Calculated properties

formula & symmetry & theory & remark & highest Γ-point phonon frequency [1/cm] & expt. \\
\hline
PbNbBa$_{2}$O$_{6}$ & P4/mmm, #123 & MACE-MPA-0 (machine-learned potential) & without LO-TO splitting & 621 & - \\
β-GaSe & P6$_{3}$/mmc, #194 & vdW-DF-cx & without LO-TO splitting & 304 & highest zone-centre phonon 306.4 cm⁻¹ (hexagonal layered (beta), single crystal, Raman scattering) \\